## Y2C2HCl (C2/m)
r2SCAN+rVV10 results
V/N: 16.3 Å3/atom

## Li2TiTeO6 (Pnn2)
HSE06 results
V/N: 10.4 Å3/atom

## YNiAsO (P4/nmm)
r2SCAN results
V/N: 15.5 Å3/atom

## CsHgSb (No. 198)
PBEsol results
V/N: 38.6 Å3/atom

## Nb2In7C (No. 166)
r2SCAN results
V/N: 21.8 Å3/atom

## tungsten oxytribromide (WOBr3) (No. 71)
r2SCAN+rVV10 results
V/N: 25.2 Å3/atom

## KLiAl2S4 (I-4)
PBEsol results
V/N: 22.1 Å3/atom

## Ba2AgH4 (No. 139)
r2SCAN results
V/N: 18.2 Å3/atom

## PtTl2 (No. 140)
r2SCAN results
V/N: 22.6 Å3/atom
measured: volume 21.58 Å³/atom (diffraction)

## ZnThN2 (Cmc21)
r2SCAN+rVV10 results
V/N: 16.4 Å3/atom

## SrCu2P2 (I4/mmm)
r2SCAN results
V/N: 16.6 Å3/atom

## hexagonal gallium telluride (No. 194)
HSE06+D3 results
V/N: 28.8 Å3/atom
measured: GaTe (C2/m): volume 29.94 Å³/atom (diffraction)

## BiTi2NS2 (No. 166)
r2SCAN results
V/N: 16.9 Å3/atom

## Pd3P2Se6S2 (No. 164)
r2SCAN+rVV10 results
V/N: 25.0 Å3/atom

## thallium molybdate (Tl2MoO4) (No. 5)
r2SCAN results
V/N: 19.5 Å3/atom
measured: Tl2MoO4 (P-3m1): volume 19.68 Å³/atom (350 K, diffraction)

## cubic perovskite barium stannate
r2SCAN results
V/N: 14.1 Å3/atom
measured: volume 13.87 Å³/atom (diffraction)